When thallium lanthanum oxide (TlLaO3) (P3m1) is calculated with HSE, the calculated minimum vertical gap between the valence and conduction bands is 1.74 eV.

We ran r²SCAN on Mg3B4 (P63/mmc) and found that its shear modulus μ is 74 GPa and its Young's modulus (Y) is 182 GPa.

We ran r2SCAN+U on the (100) facet of magnesium manganese oxide (Mg6MnO8) (Fm-3m) (on: anion) and found that its H adsorption energy at an anion site is -0.88 eV.

We ran r2SCAN+rVV10 on Tl2TeCl6 (Fm-3m) and found that its crystal density is 4.97 g/cm^3, its energy above the convex hull of competing phases is -45 meV per atom and its cohesive energy per atom is 2.71 eV/atom.

We ran r²SCAN on magnesium cobalt nickel phosphide (Mg2Co3Ni9P7) (P-6) and found that its bulk modulus B is 170 GPa.

We ran r²SCAN on Be2P2O7 (Pnma) and found that its self-trapping energy of the hole polaron is 0.94 eV, its depth of the in-gap state of the self-trapped hole is 2.39 eV and its depth of the self-trapped hole level on O is 2.39 eV.

We ran r²SCAN on cobalt aluminum antimonide (Co2AlSb) (I4/mmm) and found that its calculated band-gap energy is 0.00 eV.

When potassium bismuth sulfide (K2BiS2) (P-1) is calculated with r2SCAN+rVV10, the volume per atom is 32.3 Å³/atom.

When tin germanide (SnGe9) (P-1) is calculated with the study of doping limits (r2SCAN, against HSE06's band edges), the n-type doping limit (E_CBM − E_F) is -0.61 eV.

We ran DD-RSH-CAM on BaBON (R-3c) and found that its bandgap calculated with the DD-RSH-CAM functional is 5.19 eV.

We ran r²SCAN on V2CS2 (Cmmm) (nonmagnetic calculation) and found that its ΔE_f is -0.51 eV/atom.

We ran r²SCAN on samarium zirconium nitride (SmZr2N3) (P-3m1) and found that its ΔE_f is -1.89 eV/atom.

When the (10-12) surface of BaHgO2 (P63/mcm) is calculated with r2SCAN+rVV10, the γ_surf is 0.69 J/m^2.

We ran the study of doping limits (r2SCAN, against HSE06's band edges) on B4As3P (P-43m) and found that its n-type doping limit (E_CBM − E_F) is -0.27 eV and its p-type Fermi-level pinning energy above the valence-band maximum is -0.98 eV.

We ran r2SCAN+rVV10 on CuGe2N3 (Cmc2_1) and found that its volume per atom is 11.1 Å³/atom.

We ran r2SCAN+U on uranium tantalum oxide (UTaO5) (Pbcm) and found that its shear modulus μ is 77 GPa and its Young's modulus (Y) is 202 GPa.

When hexagonal close-packed Mg is calculated with GGA-PBEsol, the volume per atom is 22.5 Å³/atom. Experimentally, it has a volume of 23.79 Å³/atom (diffraction).

We ran r2SCAN+rVV10 on Ba2CBi (P1) and found that its calculated band-gap energy is 1.00 eV.

We ran GGA-PBEsol on the Mg-Zr-Rh compound MgZrRh2 (Fm-3m) and found that its net magnetization is 0.00 μB per atom.

We ran r²SCAN on Ta3Sn (Pm-3n) and found that its volume per atom is 18.5 Å³/atom. As measured, it has a volume of 18.36 Å³/atom (diffraction).

We ran r2SCAN+rVV10 on CsAgSiTe3 (C2/m) and found that its crystal density is 4.78 g/cm^3 and its cohesive energy per atom is 3.16 eV/atom.

We ran r2SCAN+D4 on chalcostibite CuSbS2 and found that its calculated band-gap energy is 1.01 eV. Experimentally, it has a band gap of 1.5 eV.

When the (31-5) facet of W-Al compound WAl3 (C2/m) is calculated with r²SCAN, the γ_surf is 1.72 J/m^2.

We ran HSE06 with spin-orbit coupling on orthorhombic CsSnBr3 (Pnma) and found that its calculated band-gap energy is 0.84 eV.